RuAl2 intermetallic (I4/mmm, tetragonal), -1% uniaxial strain along [100] by DFT-PBEsol → lowest optical phonon frequency at Γ (imaginary shown as negative) 253.6 cm^-1
hafnium titanium aluminum carbide Hf3Ti3Al6C10 (P-3m1, trigonal) by DFT-PBE → calculated energy gap 0.00 eV
SrZrN2 (R-3m), -1.6% biaxial strain in the (0001) plane by PET-MAD-S 1.6 (machine-learned potential) → energy difference ΔE with respect to the unstrained lattice 8.944 meV/atom, ⟨σ∥⟩ (tension positive) -6.295 GPa
NbMo3S4Se4 (Pm, monoclinic) by PBE+D3(BJ) → N(E) within ~0.4 eV of EF 0.244 states/eV per atom
Al3B5As8 (Pmm2) by PET-MAD-S 1.6 (machine-learned potential) (remark: doubtful: it includes the strain energy of another functional's geometry) → enthalpy of formation 0.32 eV per atom
In3Ga2P5 (I-4m2), -1.2% uniaxial strain along [100] by DFT-PBE → volume 24.0 Å³/atom
palladium nickel silicide PdNiSi4 (R-3m, rhombohedral) by PET-OMat-S (machine-learned potential) (remark: doubtful: it relaxed to a cell whose proportions differ from the given one's by over 8%; without LO-TO splitting) → top zone-centre optical mode 336 cm^-1
Ag3Pd3Sn2 intermetallic (Pmm2, orthorhombic) by DFT-PBE → enthalpy of formation -0.23 eV per atom
calcium scandium tantalum oxide Ca2ScTaO6 (I4/m, tetragonal) by DFT-PBE → enthalpy of formation -3.16 eV per atom
Pr2NiC4 (Ibam) by DFT-PBE → enthalpy of formation -0.14 eV per atom
PbAl2HfO6 (R32) by vdW-DF-C09 (remark: doubtful: it includes the strain energy of another functional's geometry) → enthalpy of formation -2.92 eV per atom
titanium tantalum niobium carbide Ti3Ta2Nb3C4 (P3m1, trigonal), +2.4% biaxial strain in the (0001) plane by vdW-DF2 → N(E) within ~0.4 eV of EF 0.753 states/eV per atom
scandium gallium aluminum nitride ScGaAl2N4 (Cm, monoclinic), at 5 GPa by SevenNet-l3i5 (machine-learned potential) → volume 11.6 Å³/atom
paraelectric lithium metaniobate, +3% biaxial strain in the (0001) plane by DFT-PBE → volume 11.3 Å³/atom; vs experiment: unstrained LiNbO3 (R-3c): volume 10.29 Å³/atom (diffraction)
BaGeZr2O6 (Pmm2, orthorhombic) by AM05 → average electron effective mass 1.07 mₑ
TiNbC2 (R-3m) by DFT-PBE → enthalpy of formation -0.79 eV per atom